First-principles data

WRu3 (I4/mmm)
functional: DFT-r2SCAN
lattice parameter a: 3.830 Å
length of lattice vector c: 15.37 Å
ρ: 14.35 g/cm³
mean distance to the closest neighbouring atom: 2.698 Å
minimum interatomic distance: 2.698 Å

B2 ScZn (Pm-3m)
functional: DFT-PBEsol
formation energy: -0.38 eV/atom
experiment: formation enthalpy = -83 kJ/mol (298 K, high-temperature direct synthesis calorimetry)

Zn2PdTa (P4/mmm), neutral antisite zinc on the tantalum sublattice, 32-atom cell, from the pure elements
functional: DFT-r2SCAN
E_f: 0.43 eV

PtRh2V3(110) (P4/mmm), 3.8 Å film
functional: DFT-r2SCAN
electron work function: 4.59 eV

Ga3InAg3 (P63/mmc)
functional: PET-OMat-S (machine-learned potential)
stiffness matrix element C11: 84.41 GPa
stiffness matrix element C12: 47.72 GPa
stiffness matrix element C13: 42.67 GPa
stiffness matrix element C33: 85.00 GPa
stiffness matrix element C44: 0.06 GPa

Ga2B3N5 (Cm), neutral vacancy on the nitrogen sublattice (site 2 of 5), 30-atom cell
functional: rMS-RPBEl
net magnetic moment of the simulation cell (spin only): 0.999 μB
maximum site-projected spin moment: 0.154 μB

HfScGe4 (Amm2)
functional: r2SCAN-L
electronic DOS in a window of about ±0.2 eV centered on the Fermi energy: 0.293 states/eV per atom

WTaS4 (R3m), neutral antisite tantalum on the tungsten sublattice, 24-atom cell
functional: HSE06+D3(BJ)
electronic DOS in a window of about ±0.4 eV centered on the Fermi energy: 0.362 states/eV per atom

AuMnO3(100) (P21/m), 8.9 Å film
functional: DFT-HSE06
remark: not the ground state
E_vac − E_CBM: 7.52 eV

SnPd8 (I4/mmm)
functional: TM
electronic DOS in a window of about ±0.2 eV centered on the Fermi energy: 1.065 states/eV per atom

AgKSe (P4/nmm), silver-site gold, 1 in 8
functional: DFT-PBEsol
substitutional energy: 0.46 eV

PtCs2F4Cl2 (I4/mmm)
functional: DFT (LDA)
remark: doubtful: it includes the strain energy of another functional's geometry
formation energy: -2.04 eV/atom

PtRuHfSi2 (I-4m2)
functional: DFT-PBEsol
calculated energy gap: 0.00 eV

SnCuCa(100) (P4/nmm), 6.7 Å film
functional: r2SCAN+D3(BJ)-ATM
remark: doubtful
electronic DOS in a window of about ±0.2 eV centered on the Fermi energy: 0.597 states/eV per atom

double perovskite OsNiBa2O6, oxygen-site sulfur, 1 in 24
functional: TM
remark: doubtful: it includes the strain energy of another functional's geometry
substitutional energy: 3.29 eV

Co2DyGe2(100) (I4/mmm), 3.9 Å film
functional: PET-OMat-S (machine-learned potential)
surface energy per unit area: 1.45 J/m^2

copper(I) tetraiodomercurate(II) (Cu2HgI4) (P-42m), iodine-site sulfur, 1 in 16
functional: DFT-PBEsol
substitutional energy: 0.68 eV

Mn2Sc2CSi2(100) (I4/mmm), 7.5 Å film
functional: r2SCAN+rVV10
total magnetic moment per atom: 0.82 μ_B/atom

AlCo8B3 (P422)
functional: MACE-MPA-0 (machine-learned potential)
mean atomic volume: 9.5 Å³/atom

NiCoLaAs2 (I-4m2)
functional: DFT-PBEsol
transverse sound velocity v_t of the polycrystalline aggregate: 2.313 km s⁻¹
Debye temperature from elastic constants: 302.3 K

Al3In2Sc2N7 (Cm)
functional: PET-MAD-S 1.6+D3(BJ) (machine-learned potential)
formation energy: -1.19 eV/atom

Ca2ScPd4Ge3 (P-4m2), neutral N interstitial, 30-atom cell
functional: DFT-PBEsol
electronic DOS in a window of about ±0.4 eV centered on the Fermi energy: 0.542 states/eV per atom

IrLaMgGe2, (100) surface slab, about 12 Å thick, with Sc for the outermost La
functional: DFT-r2SCAN
electron work function: 3.97 eV

B4CO4(110) (I-4), 8.1 Å film
functional: r2SCAN+D4
ionization potential: 7.22 eV